Computed values

| Compound | Space group | System | experiment | Theory | Remark | Result |
|---|---|---|---|---|---|---|
| Al-for-Hf substitution in a monoclinic HfO₂(010) stack with TiN(001) electrodes on both sides and 3.7 extra O per nm² | - | 5.9 angstrom from the electrode's outer atomic plane at interface no. 1, inside monoclinic HfO₂, bonding partners 7 O, 9.4×10¹³ per square centimetre | - | HSE06 hybrid DFT | one site in one model; a hybrid's energy for a metal is a doubtful reference; not checked against measurements | formation energy at the Fermi level of the electrode, with fcc Al and hcp Hf as reservoirs 2.03 eV |
| ZrO₂ (polar orthorhombic Pca2₁) doped with La on 12.5% of the cation sublattice and charge-balanced by vacancies on 3.12% of O sites | - | (001) film, 0% biaxial strain, Zr₂₈La₄O₆₂ SQS cell, single domain, axis 1 = long axis, axis 3 ∥ P (fluorite reference) | - | r2SCAN+rVV10 | the polar phase is strongly distorted | clamped-ion piezoelectric constant e33 0.42 C/m2; relaxed-ion minus clamped-ion piezoelectric constant e33 -0.78 C/m2; clamped-ion C33 417 GPa |
| gamma-InSe | - | Sn atom occupying a Se lattice site (Sn_Se), at the 3a Wyckoff position with 3 In nearest neighbours, average distance 2.65 Å | - | DD-RSH-CAM | - | full width at half maximum of the emission band at room temperature for hole capture at charge -1 0.24 eV |
| cleavage of the C(OH)–OH bond in gas-phase C(OH)₂ | - | - | - | r2SCAN-D4//ωB97X-D3(BJ) | not checked against measurements | bond strength (BDE, 0 K) 4.52 eV |
| a-Ga-Zn-O (cation ratio Ga:Zn = 1:2) | - | O atom (bonded to 1 Ga and 2 Zn at 1.80 to 1.93 Å), defect-free, melt-quenched sample 1 | - | r2SCAN meta-GGA | such values missed their lab check; a learned potential made the glass | ¹⁷O NMR quadrupolar coupling parameter C_Q 5.16 MHz; asymmetry parameter η of the electric field gradient tensor 0.36 |
| silicon nitride wet-etch step in which two HF molecules cleave the Si-N bond of the model cluster SiF₃-NHSiH₃ in water | - | microsolvated by 3 additional H2O, c(preassociated etchant) = 1 mol/L, associative path | - | LC-ωPBE-D3(BJ)/SMD//B3LYP-D4 | this method missed its lab check; in ωB97M-V/SMD it lies below a neighboring minimum, so is no barrier from that side | Gibbs free energy of the second transition state (H transfer) relative to the separated reactants at 25 °C 6.1 kJ/mol |
| NiI₂_ads → NiI_ads + I_ads on silicon-terminated NiSi₂(111) | - | - | - | harmonic transition-state theory on r2SCAN+rVV10//rev-vdW-DF2 | the same calculation in rev-vdW-DF2 missed its lab check on barriers | base-10 logarithm of the forward reaction rate constant in s⁻¹ at 200 °C 10.7; base-10 logarithm of the forward reaction rate constant in s⁻¹ at 300 °C 11.0; base-10 logarithm of the forward reaction rate constant in s⁻¹ at 400 °C 11.2; lg(k_rev/s⁻¹) at 300 °C, site-normalised, unit coverages 6.1 |
| a free-standing (101) film of 6 cation layers cut from tetragonal (P42/nmc) HfO2 | - | indexed on a 3.6 × 3.6 × 5.2 Å cell, bare, doped with 1 N for O and 1 F for O per 45 Å² cell, dopants in the middle layers | - | one-shot HSE06 on r2SCAN+rVV10 orbitals and geometries | not checked against measurements; the doped film is only metastable | solution energy (taking up HF and NH3 and giving off H2O) 1.927 eV per N |
| densified a-SiO₂ | - | reaction Si-O + HF → Si-F + H-O of one molecule with one Si-O bond, local geometry of one site selected for a low transition state: Si–O 1.65 Å, Si–O–Si 123°, 4 O nearest neighbours at the attacked Si, 2 Si at the leaving O | - | transition-state theory on r2SCAN+rVV10 | not checked against measurements; the glass is a bond-switching model; may be several orders of magnitude too high; no tunnelling or back reaction | log₁₀ k (k in s⁻¹, from the reactant complex, 25 °C) 3.8; log₁₀ k_eff (effective rate per bond in s⁻¹, equilibrium with 1 bar gas, 25 °C) 1.8 |
| reaction Rh(CH2CHCHCH2)Cp(g) + 18 H2O(g) → Rh(s) + 9 CO2(g) + 47/2 H2(g) | - | - | - | ωB97M(2) with measured sublimation enthalpies | the same calculation in ωB97M-V missed its lab check | ΔH(298 K) of reaction 5.90 eV |
| acetylacetonate transfer from adsorbed Al(acac) to the Co(0001) surface to leave a bare Al adatom | - | acac: acetylacetonate | - | harmonic transition-state theory on optB88-vdW//rev-vdW-DF2 | the same calculation in rev-vdW-DF2 missed its lab check on barriers; the barrier may be far too high, as the path may not begin at the reactant's lowest pose | base-10 logarithm of the forward reaction rate constant in s⁻¹ at 200 °C -6.8; base-10 logarithm of the forward reaction rate constant in s⁻¹ at 300 °C -3.7; base-10 logarithm of the forward reaction rate constant in s⁻¹ at 400 °C -1.5; lg(k_rev/s⁻¹) at 300 °C, site-normalised, unit coverages 10.2 |
| reaction Al(N(CH3)2)(Cp)* → Al(N(CH3)2)* + (Cp)* on Al-terminated γ-TiAl(110) | - | - | - | harmonic transition-state theory on RPBE//rev-vdW-DF2 | - | base-10 logarithm of the forward reaction rate constant in s⁻¹ at 200 °C 6.6; base-10 logarithm of the forward reaction rate constant in s⁻¹ at 300 °C 7.9; base-10 logarithm of the forward reaction rate constant in s⁻¹ at 400 °C 8.7; lg(k_rev/s⁻¹) at 300 °C, site-normalised, unit coverages 12.3 |
| amorphous In-Zn oxide (In:Zn = 5:1) | - | O atom (bonded to 2 In and 2 Zn at 1.95 to 2.30 Å), defect-free, quenched sample 1 | - | LAK on r2SCAN geometries | such values missed their lab check; a learned potential made the glass | ¹⁷O NMR quadrupolar coupling parameter C_Q 1.34 MHz |
| anatase TiO₂ | - | Cu atom occupying a Ti lattice site (Cu_Ti), +2 charge state, S = 5/2, symmetry close to Cs | - | PBEsol on HSE06 geometries | a lower, rearranged state exists | net unpaired spin on all copper atoms combined 0.95 electrons; net unpaired spin on all oxygen atoms combined 4.13 electrons; net unpaired spin on all titanium atoms combined -0.08 electrons |
| amorphous In₂O₃ | - | O atom (bonded to 3 In at 2.04 to 2.24 Å), defect-free, melt-quenched sample 2 | - | r2SCAN meta-GGA | such values missed their lab check; a learned potential made the glass | ¹⁷O NMR quadrupolar coupling parameter C_Q -4.01 MHz; asymmetry parameter η of the electric field gradient tensor 0.65 |
| Nb substituting for one Co atom at a depth of 3.8 Å in Si-terminated CoSi₂(111) | - | off-site relaxation of Nb | - | r2SCAN+rVV10 on rescaled rev-vdW-DF2 geometries | the same calculation in rev-vdW-DF2 missed its lab check on pure metals; the thin clean slab is slightly more stable with its upper planes slid | substitution energy ΔE_sub (Nb source: solid Nb, Co sink: bulk ferromagnetic Co) 1.87 eV |
| CH₃CH₂CH₃* dissociation to CH₃CH₂CH₂* + H* on the CoSi(100) surface exposing both Co and Si | - | - | - | rev-vdW-DF2 | this method missed its lab check | energy barrier for the surface reaction from the adsorbed initial state 0.71 eV; transition-state energy relative to the gas-phase reactant 0.23 eV |
| theta-Al2O3 | C2/m | N on O's site, charge +2, spin 1/2, on the O site with 3 Al at a mean 1.83 Å, about C1 symmetry, nucleus: O with 3 Al at 1.76 to 1.87 Å, 2.56 Å from the atom with the most spin | - | r2SCAN on HSE06 geometries | - | CQ(¹⁷O) 2.80 MHz; net spin within the atom's Voronoi cell 0.029 electrons |
| Mo substituting for Al at the Σ5 (210)[001] symmetric tilt grain boundary in L12 Al3Sc | - | 2.68 solute atoms per nm² | - | r2SCAN + Landauer transport | this method missed its lab check on pure metals' clean boundaries; may not be converged | solute-induced increase in specific grain boundary resistance 1.23 fΩ m²; Sharvin-corrected specific resistance 2.76 fΩ m²; mean electron reflectivity 61.4 %; Landauer conductance divided by cross-sectional area 0.2222 ×10¹⁵ S/m² |
| orthorhombic AlPt₂ | Pnma, No. 62 | - | AlPt2 (Pmma): formation enthalpy = -264 kJ/mol (quoted from the de Boer 1988 and Pretorius 1991 compilations) | rev-vdW-DF2 | - | formation energy from the elements -0.9 eV/atom |
| isolated neutral Ru–Ba diatomic system | - | most stable electronic state found within the spin-unrestricted approach | - | scalar-relativistic CCSD(T) | unlike r2SCAN's | number of spin-up minus spin-down electrons with the atoms 0.7 Å apart 2; number of spin-up minus spin-down electrons with the atoms 2.2 Å apart 0.00 |
| InGaZnO4 | P2/m | vacancy of O, with its cations ordered, on the O site with 3 In + 1 Zn neighbours at a mean 2.12 Å, net spin 0 μB at charge +2 and 1 μB at charge +1, in a metastable form at charge +2 | - | DD-r2SCAN | one charge is never the lowest (negative U); from an extrapolated curve; such values missed their lab check | structural relaxation energy of the q = +1 state from the atomic positions of the q = +2 state 0.90 eV; S (q = +1, from the q = +2 geometry) 37 |
| F2 adsorbed on bare Ti(0001) | - | coverage 0.84 per nm², reacted: split into 2 × F (on Ti), 1 F-F bond opened | - | vdW-DF2 | - | min. d(F–Ti), adsorbate F to surface Ti 2.12 Å |
| hydroxylated monoclinic ZrO₂ (1̄11) surface with a bridging OH density of 4.5 nm⁻² | - | reaction O-H* + Hf(NMe2)4 → O-Hf(NMe2)3* + HNMe2 (Hf(NMe2)4 = tetrakis(dimethylamido)hafnium) at a full inhibitor layer of (dimethylamino)trimethylsilane (bound by SiMe3(NMe2) + H* → SiC3H9* + C2H7N; 3.0 per nm²), 1.33 nm² supercell, gas pressure 10 Pa | - | transition-state theory on ωB97M-V//r2SCAN+rVV10 | not checked against measurements; from a constrained structure, not a true saddle; the final products' energy is unknown; with estimated vibrations | log10 of the net turnover frequency in s⁻¹ at 150 °C, neglecting competing reactions -44.9; log10 of the net turnover frequency in s⁻¹ at 250 °C, neglecting competing reactions -37.9; log10 of the net turnover frequency in s⁻¹ at 350 °C, neglecting competing reactions -33.1 |
| wurtzite AlN with Mg on 12.5% of the cation sites and Ge on 12.5% of the cation sites | - | stress-free, one quasi-random Al36Mg6Ge6N48 cell | - | DFT (PBEsol) | not checked against measurements | lattice parameter a 3.147 Å; unit-cell edge c 5.038 Å |
| reaction [WO₂(OH)₂(H₂O)₂] + H₃PO₄ ⇌ [WO₂(H₂PO₄)(OH)(H₂O)₂] + H₂O in aqueous solution | - | ligand, in any protonation state: phosphate | - | ωB97M-V/C-PCM//B3LYP-D4 with no outer waters | not checked against measurements, and ωB97M-V/SMD's mean absolute error on binding constants is 8.1 log units | common logarithm of the reaction equilibrium constant at 25 °C 2.6 |
| Ge(001)-(2×1):Cl | - | reaction SiCl2(g) + Cl* → SiCl3* (insertion in a surface bond) at a surface Sn atom next to Ge, 2.56 nm² simulation cell | - | r2SCAN+rVV10 | not checked against measurements; no saddle was found | Ea (relative to the path's starting point) 0.00 eV |
| gas-phase reaction W(CO)3 → W(CO)2 + CO | - | - | - | PBE0-D3(BJ) | - | R(W-C_LG) in the reactant, LG = leaving group 1.894 Å; total WMBO to the leaving ligand 1.44; relaxed force constant of the bond that breaks 423 N/m; q_Bader(leaving ligand) in the reactant -0.40 e; ΔE_elec for dissociation into unrelaxed fragments 309 kJ/mol |
| one Co atom on free-standing pristine monolayer 1T-HfSe2 | - | - | - | rev-vdW-DF2 on r2SCAN+rVV10 geometries | the same calculation in r2SCAN+rVV10 missed its lab check | maximum binding energy over all sites, relative to the free atom (positive = bound) 4.00 eV; relative energy of the permeation transition state (reference: isolated atom) -2.38 eV |
| Ta in place of one Si atom 4.2 Å below the Ru/Si-terminated CsCl-type RuSi(110) surface | - | - | - | rev-vdW-DF2 | - | signed vertical distance of Ta above the clean slab's top atoms -4.16 Å; Ta displacement from the ideal lattice site 0.05 Å; nearest-neighbor Ta–Ru distance 2.56 Å; nearest-neighbor Ta–Si distance 2.93 Å; AIM atomic charge q_Ta 1.34 e; maximum host-atom displacement 0.12 Å |
| Na/Ga co-substituted wurtzite ZnO with cation-site fractions of 25% Na and 25% Ga | - | zero external stress, random alloy modelled by one Zn₂₄Na₁₂Ga₁₂O₄₈ SQS | - | DFT-LDA | the same calculation in HSE06 missed its lab check | computed electronic band gap (counting any defect levels) 0.2 eV |
| reaction CH₄(a) → CH₃(a) + H(a) on RhSi(011) in the MnP structure with Si termination (axes b < a < c) | - | - | - | r2SCAN+rVV10//rev-vdW-DF2 | the same calculation in rev-vdW-DF2 missed its lab check | energy barrier for the surface reaction from the adsorbed initial state 1.13 eV; transition-state energy relative to the gas-phase reactant 0.95 eV |